Calculated properties

## Cu3RhAl4 [Cmmm]
PBEsol results
volume: 12.9 Å3/atom

## tetragonal FePb2 [P4_2/mnm]
HSE06 results
remark: not the ground state
volume: 27.9 Å3/atom

## monoclinic Au5Zn [P2/m]
BEEF-vdW results
volume: 18.1 Å3/atom

## tetragonal Ag10CoNi [I4/mmm]
PBEsol results
volume: 15.6 Å3/atom

## tetragonal NbAg4 [I4/m]
MACE-MPA-0 (machine-learned potential) results
volume: 18.0 Å3/atom

## trigonal SnSi5C6 [P3m1], -0.8% equibiaxial strain in (0001)
PET-OMat-S+D3(BJ) (machine-learned potential) results
volume: 11.0 Å3/atom

## rhombohedral KRhF6 [R-3], at 5 GPa
r2SCAN results
volume: 12.4 Å3/atom

## ScInN2 [P-4m2], -1.5% uniaxial strain along [001]
SevenNet-l3i5 (machine-learned potential) results
volume: 15.2 Å3/atom

## 18R-ZnS
Stillinger-Weber (force field) results
volume: 19.7 Å3/atom
measured: ZnS (10-layer polytype, P63mc): volume 19.76 Å³/atom (diffraction)

## rhombohedral Ca4N2ClI [R-3m], +2.4% equibiaxial strain in (11-20)
GAM results
volume: 22.7 Å3/atom

## orthorhombic Cd3SnSe2Te2 [Fmm2]
LDA results
volume: 25.3 Å3/atom

## tetragonal ordered Sn0.875Si0.125 [I-42m]
GFN1-xTB (tight binding) results
remark: doubtful
volume: 21.1 Å3/atom

## SnSi7 [Cm]
GFN1-xTB (tight binding) results
volume: 22.9 Å3/atom

## Cs2SnF6 [P-3m1]
r2SCAN+SOC results
volume: 19.3 Å3/atom

## SnGeC3Si [Cm]
r2SCAN results
volume: 13.0 Å3/atom

## MgY2Rh2 [Immm], at 6 GPa
r2SCAN results
volume: 19.7 Å3/atom

## hexagonal Hf2TiMnAl3 [P6mm], -2% uniaxial deformation along [11-20]
r2SCAN results
remark: doubtful
volume: 17.1 Å3/atom

## Si3Ge7 [R3m], +2% biaxial strain in the (0001) plane
r2SCAN+SOC results
volume: 22.7 Å3/atom

## dhcp Pd [P63/mmc], -0.8% uniaxial strain along [11-20]
LAK results
volume: 16.4 Å3/atom
measured: unstrained Pd (Fm-3m): volume 14.71 Å³/atom (diffraction)

## trigonal TiMo3S4Te4 [P3m1]
rVV10 results
volume: 22.6 Å3/atom

## LaCoH6 [R-3m]
SevenNet-l3i5 (machine-learned potential) results
volume: 8.3 Å3/atom

## tetragonal CsNaOsO4 [I-4], -0.5% equibiaxial strain in (100)
PET-OMat-S (machine-learned potential) results
volume: 24.4 Å3/atom

## δ-LiAlO2
BLYP results
volume: 8.4 Å3/atom
measured: LiAlO2 (P41212): volume 10.52 Å³/atom (diffraction)

## ferroelectric LiTaO3 [R3c]
r2SCAN results
volume: 10.5 Å3/atom
measured: volume 10.57 Å³/atom (293 K, diffraction)